| compound | symmetry | case | method | remark | result | observed |
|---|---|---|---|---|---|---|
| ScNbGe | - | (001) film, about 7 Å thick (on the ordered crystal's own axes) | BEEF-vdW | - | density of states within about 0.2 eV of the Fermi level 1.069 states/eV per atom | - |
| WTa<sub>3</sub>C<sub>3</sub>(11-20) slab | R3m | 4.6 Å film | r2SCAN | - | density of states within about 0.2 eV of the Fermi level 0.427 states/eV per atom | - |
| Co<sub>2</sub>CaAs<sub>2</sub> | P4/nmm | - | optPBE-vdW | - | density of states within about 0.2 eV of the Fermi level 0.611 states/eV per atom; spin polarisation near the Fermi level 10.78 %; largest spin moment on one atom 0.506 μB | Co2CaAs2 (I4/mmm): ordered moment 0.37 μB (for Co, 10 K, saturation magnetisation) |
| Ni<sub>4</sub>SrP<sub>2</sub>(001) slab | P4<sub>2</sub>/mnm | 3.5 Å film | r2SCAN+rVV10 | doubtful | density of states within about 0.2 eV of the Fermi level 0.787 states/eV per atom | - |